{"compound": "MgCaF4", "space_group": "I41md", "method": "PBE", "calculated maximum gap around the Fermi energy [eV]": 6.563, "calculated E_gap (HOMO-LUMO) [eV]": 6.563}
{"compound": "cubic spinel Ga2ZnO4", "method": "HSEsol", "calculated maximum gap around the Fermi energy [eV]": 4.270, "calculated E_gap (HOMO-LUMO) [eV]": 4.270}
{"compound": "ordered AlSb0.75As0.25", "space_group": "P-43m", "method": "revPBE+D3(BJ)", "calculated maximum gap around the Fermi energy [eV]": 0.894, "calculated E_gap (HOMO-LUMO) [eV]": 0.894}
{"compound": "MnS", "space_group": "I-4m2", "system": "neutral nitrogen at an interstitial site, periodic cell with 32 atoms", "method": "revPBE", "remark": "doubtful", "calculated maximum gap around the Fermi energy [eV]": 0.287}
{"compound": "InSbSTe2", "space_group": "R3m", "system": "selenium-for-tellurium substitution (next to 3 Sb), 1/14 substitution", "method": "r²SCAN+D4", "calculated maximum gap around the Fermi energy [eV]": 0.467, "calculated E_gap (HOMO-LUMO) [eV]": 0.467}
{"compound": "Mn2SSe", "space_group": "R-3m", "method": "PBEsol", "calculated maximum gap around the Fermi energy [eV]": 0.223, "calculated E_gap (HOMO-LUMO) [eV]": 0.223}
{"compound": "ordered Hf0.75Zr0.25S1.25Se0.75", "space_group": "Cm", "method": "HSE06+D3(BJ)", "calculated maximum gap around the Fermi energy [eV]": 1.123, "calculated E_gap (HOMO-LUMO) [eV]": 1.123}
{"compound": "GaAl3O6", "space_group": "R3", "method": "r2SCAN", "calculated maximum gap around the Fermi energy [eV]": 5.778, "calculated E_gap (HOMO-LUMO) [eV]": 5.778, "experiment": "GaAl3O6 (alloy, R-3c): band gap 7.88 eV (film, XPS energy-loss onset)"}
{"compound": "In3PAs2", "space_group": "I-4m2", "system": "at a (001) biaxial strain of -1.5%", "method": "HSE06", "calculated maximum gap around the Fermi energy [eV]": 0.886, "calculated E_gap (HOMO-LUMO) [eV]": 0.886, "experiment": "unstrained In3PAs2 (alloy, F-43m): band gap 0.7 eV (0 K, transmission edge and photoluminescence)"}
{"compound": "ordered Hf0.5Zr0.5GeO4", "space_group": "I-4", "system": "aluminum-for-germanium substitution (site 2 of 2), 1/4 substitution", "method": "PBEsol", "calculated maximum gap around the Fermi energy [eV]": 3.992, "calculated E_gap (HOMO-LUMO) [eV]": 0.000}
{"compound": "W4S5Se3", "space_group": "Cm", "system": "neutral Se vacancy (site 2 of 3), 24-atom cell", "method": "HSE06@PBE", "calculated maximum gap around the Fermi energy [eV]": 0.983, "calculated E_gap (HOMO-LUMO) [eV]": 0.983}
{"compound": "AlNaSi2O6 jadeite", "method": "PBE", "calculated maximum gap around the Fermi energy [eV]": 5.235, "calculated E_gap (HOMO-LUMO) [eV]": 5.235}
{"compound": "3R-MoSe2", "space_group": "R3m", "system": "neutral selenium vacancy (site 1 of 2), periodic cell with 36 atoms", "method": "LDA", "calculated maximum gap around the Fermi energy [eV]": 0.476, "calculated E_gap (HOMO-LUMO) [eV]": 0.476, "experiment": "MoSe2 (3-layer polytype, R3m): optical gap 1.51 eV (nanostructure, 2 layers, photoluminescence)"}
{"compound": "ordered Ge0.375Si0.625", "space_group": "R3m", "method": "LDA", "calculated maximum gap around the Fermi energy [eV]": 0.356, "calculated E_gap (HOMO-LUMO) [eV]": 0.356}
{"compound": "Hf3Ge3N8", "space_group": "R3", "system": "carbon-for-nitrogen substitution (next to 3 Hf), 12.5% C substitution", "method": "revTPSS", "remark": "doubtful: the moment doesn't fit the electron count, so bands are partly filled on this k-mesh", "calculated maximum gap around the Fermi energy [eV]": 0.299, "calculated E_gap (HOMO-LUMO) [eV]": 0.000}
{"compound": "delafossite InCuO2", "space_group": "R-3m", "system": "neutral oxygen vacancy, periodic cell with 28 atoms", "method": "HSE06", "calculated maximum gap around the Fermi energy [eV]": 2.434, "calculated E_gap (HOMO-LUMO) [eV]": 2.434}